DFT results

formula	space group	case	theory	remark	result	experiment
Rh<sub>6</sub>CoNiAl<sub>8</sub>	I4/mmm	+1.5% biaxial strain in the (001) plane	DFT (r2SCAN)	-	volume 13.0 Å³ per atom	-
α-Mg2V2O7	P21/c	-1% uniaxial strain along [010]	DFT (r2SCAN)	-	calculated band gap 3.56 eV	-
Ti<sub>4</sub>CrN<sub>4</sub>	I4/m	+3.6% biaxial strain in the (001) plane, other dimensions held	CHGNet 0.3.0 (machine-learned potential)	-	energy relative to the unstrained cell 26.64 meV/atom; mean in-plane stress, positive in tension 10.58 GPa	-
Ru4Cu	I4/m	+3.6% shear strain between [100] and [001]	DFT (LDA)	-	calculated band gap 0.00 eV	-
BaCaAl4O8	Pm	-	DFT-PBEsol	-	onset of strong absorption (10 per μm) 5.246 eV; reflectance at 589 nm 9.972 %; refractive index at 589 nm 1.923; extinction coefficient at 589 nm 0.000; refractive index at 193 nm 2.278; extinction coefficient at 193 nm 0.339	-
CsRbAg<sub>6</sub>Te<sub>4</sub>	C2/m	+1.6% uniaxial strain along [001]	DFT (LDA)	-	calculated band gap 1.86 eV	-
CaSnCl<sub>6</sub>	R-3	on the lattice of CaTiCl6	hybrid DFT (HSE06)	-	calculated band gap 4.33 eV	-
Hf<sub>2</sub>Al	Cmcm	-	DFT-PBEsol	without LO-TO splitting	highest zone-center phonon frequency 281 cm⁻¹	-
CsLiTeBr<sub>4</sub>Cl<sub>2</sub>	C2	at 4 GPa	DFT-PBEsol	-	calculated band gap 2.21 eV	-
Zr8In4Cd3Ga	I4/mmm	-	DFT (r2SCAN)	-	lattice constant a 6.281 Å; lattice constant c 17.28 Å; density 7.774 g/cm³; mean distance to the nearest neighbour 3.071 Å; shortest distance from In to its first shell of neighbours 3.129 Å; longest distance from In to its first shell of neighbours 3.141 Å	-
MnNi<sub>2</sub>Sb	P4/mmm	-	PET-OMat-S (machine-learned potential)	-	shear modulus (Hill average) 46.43 GPa; Young's modulus (Hill average) 118.7 GPa; elastic constant C11 136.9 GPa; elastic constant C12 31.59 GPa; elastic constant C13 85.60 GPa; elastic constant C33 164.6 GPa	-
ReO3-type tungstic oxide	-	-	DFT (LDA)	-	volume 13.6 Å³ per atom	WO3 (P21/c): volume 13.22 Å³/atom (diffraction)
InAl<sub>3</sub>P<sub>3</sub>Sb	Pmm2	+1% uniaxial strain along [001]	rSCAN	-	volume 23.8 Å³ per atom	-
Ta<sub>4</sub>NbGa<sub>3</sub>	I4/mmm	-	DFT (r2SCAN)	-	density 12.69 g/cm³; mean distance to the nearest neighbour 2.797 Å; lattice constant a 3.956 Å; lattice constant c 17.16 Å; mean distance from the Ta site to its 14 nearest neighbours 3.032 Å	-
MoV<sub>2</sub>Ge	Ama2	-	DFT-PBEsol	-	formation energy -0.39 eV per atom	-
YIn<sub>2</sub>BiTe<sub>4</sub>	P2/m	-	DFT (r2SCAN)	-	volume 34.3 Å³ per atom	-